Experiment gives AgI (hexagonal, P63mc) a formation enthalpy of -14.9 kcal/mol, or -0.323 eV/atom. With r2SCAN+rVV10, we obtain for tetragonal AgI (P4/nmm) a ΔHf of -0.27 eV atom⁻¹.
Calculations on Pt9Au3Cd4 (Pm) with PBE yield a ΔHf of -0.15 eV atom⁻¹.
Calculations on GaSb with 10^17.5 zinc dopant atoms per cubic centimetre, synthesized at 425 °C with the anion share set to 0 with VASP (PBEsol) (remark: in holes, at the solubility limit) yield a log₁₀ of the upper limit on doping in cm⁻³ of 20.32.
Calculations on TiHCl (R-3m) with r2SCAN+rVV10 (remark: the magnetic order is undecided) yield a maximum local magnetic moment of 0.08 μ_B, a spontaneous magnetization of 0.04 T, a Fermi-level spin polarization magnitude of 24 % and an E(lowest non-FM order) − E(FM) of 0.0 meV per magnetic atom.
With PBEsol, we obtain for ZnIr2Se4 (Fd-3m) a ΔHf of -0.36 eV atom⁻¹.
Calculations on Th2Ni5Ru3P (Amm2) with PBE yield a net magnetization of 0.00 μB per atom.
With RPBE, we obtain for the (100) facet of Ti5SiSb2 (I4/mcm) a DFT-RPBE adsorption energy E_ads of O of -2.77 eV.
Calculations on the (001) facet of CaLa2PtGe2 (Pnma) with r2SCAN yield a γ_surf of 0.84 J m-2.
Calculations on the (01-15) facet of Ra3BiBO3 (R3m) with r2SCAN+rVV10 (remark: may be polar) yield a γ_surf of 0.70 J m-2.
Calculations on the (110) facet of alpha-PbO2-type MgF2 with r2SCAN yield an ionization energy of 9.03 eV.
Calculations on CaCdSi (P63/mmc) with r2SCAN yield a net magnetization of 0.00 μB per atom.
With r2SCAN, we obtain for SrCaZnF6 (Cmcm) a ΔHf of -3.64 eV atom⁻¹.
Calculations on K3TlI4 (Pm-3m) with an optimally tuned hybrid with spin-orbit coupling yield a calculated band-gap energy of 3.62 eV.
Calculations on Ca2PN3 (Cmc21) with r2SCAN yield a ΔHf of -1.23 eV atom⁻¹.
With r2SCAN, we obtain for Ti5Sn3C3 (P3m1) a ΔHf of -0.69 eV atom⁻¹.
With r2SCAN+rVV10, we obtain for CsRuRhP2 (I-4m2) a net magnetization of 0.00 μB per atom.
With DD-r2SCANH with spin-orbit coupling, we obtain for CuKrBr (P4/nmm) a calculated band-gap energy of 4.90 eV.
Calculations on TlBi2O2Cl5 (C2221) with HSE06+D3 yield a ΔHf of -1.12 eV atom⁻¹.
With r2SCAN, we obtain for Ba2ScGaO5 (P63/mmc) a mass density of 5.28 g/cc and a cohesive energy per atom of 5.80 eV atom⁻¹.
Calculations on platinum (111) with RPBE with the computational hydrogen electrode yield an overpotential for O₂ reduction of 0.524 V.
With HSE (33% exact exchange) defect energies with PBEsol corrections in mass action, we obtain for C-doped GaAs (10^15.5 cm⁻³) grown at 550 °C with an anion share of 0.6 a decimal logarithm of the hole number density per cubic centimetre of 15.50 and a log₁₀ of the charge carried by compensating defects in e per cm³ of 12.57.
Calculations on the H2N-Si-NH-Si(O)-F dimer configuration (ε = +0.5%) with VASP (PBE, initial state) yield a Si 2p XPS shift of the left-hand atom of 0.26 eV and a 2p core-level shift (CLS) of the right-hand silicon atom of 0.91 eV.
Experiment gives NaMgF3 (Pnma) a formation enthalpy of -1702 kJ/mol (powder, 298 K, precipitation calorimetry). With r2SCAN, we obtain for post-perovskite NaMgF3 a ΔHf of -3.48 eV atom⁻¹.
Calculations on NbOI2 (C2) with r2SCAN+rVV10 yield a mass density of 5.55 g/cc, an E_hull (compound itself excluded from the hull) of -34 meV atom⁻¹ and a cohesive energy per atom of 4.60 eV atom⁻¹.